Computed values

SnIn3Pd4 [Im-3m] | DFT-r2SCAN | C_abs/V of a small sphere in water (400–700 nm) 26 μm²/μm³ | C_abs/V of a small sphere in water (700–1350 nm) 4.7 μm²/μm³
Ru3ZnSi2 [P4/mmm] | DFT-r2SCAN | bulk modulus K 241 GPa
CoZrGe [Pnma] | DFT-r2SCAN | second-order elastic constant C44 97.3 GPa | second-order elastic constant C55 94.4 GPa | second-order elastic constant C66 88.2 GPa
ZnZrHfMg [P4mm] | DFT-r2SCAN | volume 20.2 Å3/atom
Ga3Cu4NiY2 [P-4m2] | DFT-r2SCAN | volume 16.4 Å3/atom
CaZn2(AsO4)2·4H2O [Pc] | DFT-r2SCAN | CBM effective mass 0.51 mₑ
Pt5Ge2 [C2/c] | DFT-r2SCAN | ΔHf -0.36 eV per atom
In2Pt3Rh [Pmc2_1] | DFT-r2SCAN | ΔHf -0.42 eV per atom
CuRu5Zr6 [Immm] | DFT-r2SCAN | unscreened plasma energy of the conduction electrons 3.45 eV | minimum Drude plasma frequency over polarization directions 3.15 eV | lowest plasmon excitation energy 12.68 eV | solar energy absorption of an opaque layer 44 % | visible light transmittance of a 10 nm film 25 % | width of the hyperbolic region 0.00 eV
PtYSi2 [Immm] | DFT-r2SCAN | G 77.3 GPa | elastic modulus (E) 196 GPa | Poisson's ratio ν 0.27 | theoretical density 7.85 g/cm3 | B 139 GPa | A^U 0.36
Sn4SiTe6 [Cc] | r2SCAN+rVV10 | volume 36.0 Å3/atom
L12 Ni3Co [Pm-3m] | DFT-r2SCAN | magnetization 1.14 T | spin polarization at the Fermi level -80 % [measured: Co0.25Ni0.75 (alloy, fcc, Fm-3m): saturation moment per atom 0.876 μB (298 K)]
FeNi9Ge2 [P4/mmm] | DFT-r2SCAN | slope of ln(magnetic moment) vs. ln(volume) 0.63 | B 212 GPa
rozenite (FeSO4·4H2O) | r2SCAN+U+rVV10 | volume 8.6 Å3/atom [measured: volume 9.04 Å³/atom (diffraction)]
YCeRb2Se4 [P2/m] | r2SCAN+rVV10 shifted to the HSE06 gap | n(589 nm, E ⊥ ab) 2.08 | index of refraction along b at a wavelength of 589 nm 2.18 | real part of the refractive index for E ∥ a at 589 nm 2.19
Cr2ScRb3Se6 [C2/m] | DFT-HSE06 | calculated bandgap energy 1.81 eV
NiLa2CaBa [P4/mmm] | DFT-r2SCAN | R(450 nm) 58 % | R(550 nm) 54 % | R(633 nm) 60 % | R(650 nm) 59 %
CrMg2Lu3S8 [R-3m] | DFT-r2SCAN | energy above the convex hull 38 meV per atom | E_coh 5.00 eV per atom | theoretical density 4.69 g/cm3
CuPrRaS3 [Cmcm] | r2SCAN+rVV10 | Bader partial charge averaged over Ra sites 1.52 e | Bader partial charge averaged over Pr sites 1.93 e | Bader partial charge averaged over Cu sites 0.40 e | Bader partial charge averaged over S sites -1.28 e
C26H24Br2CoN4O8 [P-1] | r2SCAN+rVV10 | energy above the convex hull 213 meV per atom | E_coh 5.02 eV per atom | theoretical density 1.83 g/cm3
Rb2Cu3F8 [C2/m] | r2SCAN+U | number of 4p electrons per rubidium atom in filled states 6.0 | centre of gravity of the occupied Rb 4p states with respect to the top of the valence band -8.08 eV | number of 3d electrons per copper atom in filled states 9.1 | centre of gravity of the occupied Cu 3d states with respect to the top of the valence band -2.90 eV | number of 2p electrons per fluorine atom in filled states 5.7 | centre of gravity of the occupied F 2p states with respect to the top of the valence band -2.77 eV
Ba6Si2I3Br [C2/m] | r2SCAN+rVV10 | Ba–Si nearest-neighbor distance 3.04 Å | Ba–Br nearest-neighbor distance 3.40 Å | Ba–I nearest-neighbor distance 3.58 Å
Ti7TaN8 [Fm-3m] | DFT-r2SCAN | calculated bandgap energy 0.00 eV
GaInPtCa [C2/m] | DFT-r2SCAN | width of the hyperbolic region 0.00 eV | ⟨ε2^inter⟩ (800–2500 nm) 26
PtRhCr2 [I-4m2] | DFT-r2SCAN | real part of the dielectric function at 633 nm -5.0 | ε″(633 nm) 33
PuAgRbTe3 [Cmcm] | r2SCAN+rVV10 | energy above the convex hull 10 meV per atom | E_coh 3.55 eV per atom | theoretical density 6.72 g/cm3 | formation energy with SOC -1.012 eV per atom
Mn4TaMg [F-43m] | DFT-r2SCAN | Bader partial charge averaged over Mg sites 1.57 e | Bader partial charge averaged over Ta sites 0.36 e | Bader partial charge averaged over Mn sites -0.48 e
TlLi2CsBr6 [P1] | DFT-HSE06 | calculated smallest valence-to-conduction band separation at the same k-point 2.46 eV | calculated band gap with SOC 2.37 eV | calculated SOC-corrected minimum direct gap 2.37 eV
galenobismutite (Bi2PbS4) | r2SCAN+rVV10 | second-order elastic constant C11 38.3 GPa | second-order elastic constant C12 30.0 GPa | second-order elastic constant C13 3.1 GPa | second-order elastic constant C22 99.2 GPa | second-order elastic constant C23 44.4 GPa | second-order elastic constant C33 77.7 GPa
PdBiYSe3 [Cmcm] | r2SCAN+rVV10 | ΔHf -1.05 eV per atom
AlW2V2 [C2/m] | DFT-r2SCAN | ΔHf -0.11 eV per atom
WMoSeS3 [P-6m2] | r2SCAN+rVV10 | in-plane (ab) electron effective mass 0.45 mₑ